{"formula": "LaGeTaO6", "sg": "P4_2nm, tetragonal", "xc": "r2SCAN meta-GGA", "effective mass of electrons [m0]": 1.40}
{"formula": "AuO", "sg": "P2_1/c, monoclinic", "xc": "GGA-PBEsol", "remark": "doubtful: two programs disagree under PBEsol", "ΔE_f [eV/atom]": -0.09}
{"formula": "Hf2OCl5", "sg": "I4/mmm", "case": "+1% biaxial strain in the (001) plane", "xc": "GGA-PBEsol", "atomic volume [Å^3/atom]": 27.3}
{"formula": "MnS6F2", "sg": "C2/m", "case": "spins alternating (001) planes", "xc": "r2SCAN+rVV10", "magnetization M [Bohr magnetons per atom]": 0.00}
{"formula": "Ga3N2As", "sg": "R3", "case": "at 4.5 GPa", "xc": "HSE06 hybrid DFT", "calculated energy gap [eV]": 0.65}
{"formula": "Ni6BBi2", "sg": "Fm-3m, cubic", "case": "uniaxial [110] strain of -0.5%", "xc": "r2SCAN meta-GGA", "electronic DOS in a window of about ±0.2 eV centered on the Fermi energy [states/eV per atom]": 0.786, "strain energy per atom [meV/atom]": 0.028, "applied uniaxial stress (σ > 0 for tension) [GPa]": -0.245}
{"formula": "Zr3Co2Cu3", "sg": "P-62m, hexagonal", "xc": "DFT-LDA", "electronic DOS in a window of about ±0.2 eV centered on the Fermi energy [states/eV per atom]": 0.921}
{"formula": "ordered NiGe0.4Si0.6", "sg": "P2/m, monoclinic", "case": "under 4.5 GPa", "xc": "DFT-LDA", "electronic DOS in a window of about ±0.2 eV centered on the Fermi energy [states/eV per atom]": 0.389}
{"formula": "ordered Hf0.25Zr0.75Co", "sg": "Pmmm, orthorhombic", "xc": "PBEsol+DMFT", "largest screened d-shell local moment in the paramagnetic phase [μB]": 0.486, "largest instantaneous d-shell magnetic moment [μB]": 1.491, "mass enhancement m*/m": 1.622}
{"formula": "hcp Pd", "sg": "P63/mmc", "xc": "EAM (force field)", "atomic volume [Å^3/atom]": 14.7, "experimental value": "Pd (Fm-3m): volume = 14.71 Å³/atom (diffraction)"}
{"formula": "ordered W0.25Mo0.75Se2", "sg": "P-6m2, hexagonal", "case": "(0001) plane strained biaxially by -3%, remaining dimensions unchanged", "xc": "GW (G0W0 from r2SCAN)", "calculated minimum direct energy gap [eV]": 2.117}
{"formula": "C11H20N2S3", "sg": "P1, triclinic", "xc": "rVV10", "calculated energy gap [eV]": 2.18}
{"formula": "ZrCdAl2", "sg": "P4/mmm, tetragonal", "case": "lattice parameters set to ZrGaAl2 values", "xc": "r2SCAN meta-GGA", "electronic DOS in a window of about ±0.2 eV centered on the Fermi energy [states/eV per atom]": 0.234, "average Fermi velocity [10⁵ m/s]": 8.634, "G_Hill [GPa]": 89.60, "E_Hill [GPa]": 222.8, "second-order elastic constant C11 [GPa]": 259.7, "second-order elastic constant C12 [GPa]": 119.4}
{"formula": "TiVIr6", "sg": "P-6m2", "xc": "GGA-PBEsol", "electronic DOS in a window of about ±0.2 eV centered on the Fermi energy [states/eV per atom]": 0.608, "G_Hill [GPa]": 194.5, "E_Hill [GPa]": 489.5, "second-order elastic constant C11 [GPa]": 624.3, "second-order elastic constant C12 [GPa]": 194.8, "second-order elastic constant C13 [GPa]": 185.4}
{"formula": "CaLa3Se4", "sg": "Cmmm, orthorhombic", "xc": "optB88-vdW", "atomic volume [Å^3/atom]": 28.2}
{"formula": "HfMoWN3", "sg": "Imm2, orthorhombic", "case": "under 5 GPa", "xc": "r2SCAN meta-GGA", "atomic volume [Å^3/atom]": 11.0}
{"formula": "Co2MnGa", "sg": "P4/mmm, tetragonal", "case": "initial space group P4/mmm, form 1", "xc": "r2SCAN meta-GGA", "v_t (polycrystal) [km/s]": 3.314, "Debye temperature from elastic constants [K]": 482.4, "experimental value": "Co2MnGa (L21 full Heusler, Fm-3m): Debye temperature = 360 K (single crystal, calorimetric, specific heat)"}
{"formula": "CoPt2Ni8", "sg": "C2/m, monoclinic", "case": "+0.5% (010) biaxial strain", "xc": "EAM (force field)", "atomic volume [Å^3/atom]": 11.4}
{"formula": "Al4PAsSb2", "sg": "Cm, monoclinic", "case": "uniaxial [001] strain of +1.5%", "xc": "HSE06 hybrid DFT", "atomic volume [Å^3/atom]": 25.4}
{"formula": "TiMnCoSn", "sg": "F-43m", "xc": "r2SCAN meta-GGA", "polycrystalline Poisson's ratio ν (Hill average)": 0.251, "polycrystalline longitudinal elastic wave velocity v_l [km/s]": 6.409, "v_t (polycrystal) [km/s]": 3.696, "Debye temperature from elastic constants [K]": 511.1}
{"formula": "Sc2Ni3", "sg": "Cmce, orthorhombic", "xc": "SevenNet-0 (machine-learned potential)", "atomic volume [Å^3/atom]": 15.3}
{"formula": "Cu2ZnGaTe4", "sg": "Aem2", "xc": "r2SCAN+SOC", "remark": "doubtful: it includes the strain energy of another functional's geometry", "energy per atom referenced to the I-42m atomic arrangement [meV/atom]": 11.59}
{"formula": "Ca2Cu2ZnO2S2", "sg": "I4/mmm, tetragonal", "case": "-1.5% (100) biaxial strain", "xc": "SevenNet-l3i5+D3(BJ) (machine-learned potential)", "strain energy per atom [meV/atom]": 3.632, "average in-plane stress (σ_xx + σ_yy)/2 (tensile > 0) [GPa]": -2.840}
{"formula": "WNi3", "sg": "Pm-3n, cubic", "xc": "TPSS", "electronic DOS in a window of about ±0.2 eV centered on the Fermi energy [states/eV per atom]": 0.271}
{"formula": "WSe2", "sg": "P2_1/m, monoclinic", "xc": "rev-vdW-DF2", "ΔE_f [eV/atom]": -0.45, "experimental value": "WSe2 (P63/mmc): formation enthalpy = -190.2 kJ/mol (298.15 K, third-law evaluation of vapour pressures at 1173-1423 K, uncertainty 10 kJ/mol, Knudsen effusion)"}
{"formula": "MgHf3N4", "sg": "I4/mmm, tetragonal", "xc": "N12", "electronic DOS in a window of about ±0.2 eV centered on the Fermi energy [states/eV per atom]": 0.197}
{"formula": "Y4LaIn3O12", "sg": "P-1, triclinic", "xc": "MN12-SX", "calculated minimum direct energy gap [eV]": 3.734}
{"formula": "TiPdNi4", "sg": "F-43m", "case": "+1.2% uniaxial strain along [001]", "xc": "r2SCAN meta-GGA", "electronic DOS in a window of about ±0.2 eV centered on the Fermi energy [states/eV per atom]": 0.964, "strain energy per atom [meV/atom]": 1.203, "applied uniaxial stress (σ > 0 for tension) [GPa]": 2.839}
{"formula": "MgCrSi4O10", "sg": "P4/ncc, tetragonal", "xc": "vdW-DF-cx", "maximum site-projected spin moment [μB]": 3.663}
{"formula": "SiGe", "sg": "P-6m2", "case": "-1.5% biaxial strain in the (10-10) plane", "xc": "PET-MAD-S 1.6 (machine-learned potential)", "atomic volume [Å^3/atom]": 21.0}
{"formula": "Ti2V2SSe7", "sg": "P3m1", "xc": "r2SCAN+D3(BJ)", "spin polarization near the Fermi level [%]": 13.33, "maximum site-projected spin moment [μB]": 1.157}
{"formula": "Cr3Sn", "sg": "Pm-3n, cubic", "case": "lattice parameters set to Cr3Al values", "xc": "SevenNet-0 (machine-learned potential)", "polycrystalline longitudinal elastic wave velocity v_l [km/s]": 7.404, "v_t (polycrystal) [km/s]": 2.567, "Debye temperature from elastic constants [K]": 376.3}